niobium(II) oxide in #221; MACE-MPA-0 (machine-learned potential) (remark: without LO-TO splitting); highest optical phonon frequency at Γ 449 cm⁻¹
chalcopyrite AgAlSe2 in I-42d, -4.5% biaxial strain in the (100) plane, other dimensions held; PET-OMAD-S+D3(BJ) (machine-learned potential) (remark: without LO-TO splitting); highest optical phonon frequency at Γ 414 cm⁻¹
SrInVO₄ in #107; WC (remark: doubtful: the cells may be in different spin or electronic states, so their differences needn't come from the stated change); N(E) within ~0.2 eV of EF 0.222 states/eV per atom
Co₂Al₅ in #194, (0001) in-plane biaxial strain of +3%; PET-OMAD-S (machine-learned potential); volume per atom 14.0 Å³ per atom [measured: unstrained Co2Al5 (P63/mmc): volume 13.67 Å³/atom (diffraction)]
CaSrRu2O6 in Amm2; MACE-MPA-0 (machine-learned potential); minimum optical phonon frequency ω_min at the Γ point (imaginary modes negative) 104.4 cm⁻¹
Pb₂HfSnO₆ in #123; r²SCAN+rVV10 (remark: doubtful); direction-averaged hole mass mh (harmonic mean) 1.614 m₀
Sc₂GaAl in #65; GGA-PBE; largest Ga–ligand distance in the first coordination shell 3.145 Å
In₂GaN₃ in #44; GGA-PBEsol (remark: doubtful: the gap is so narrow that the bands may be crossed or inverted); calculated band-gap energy 0.02 eV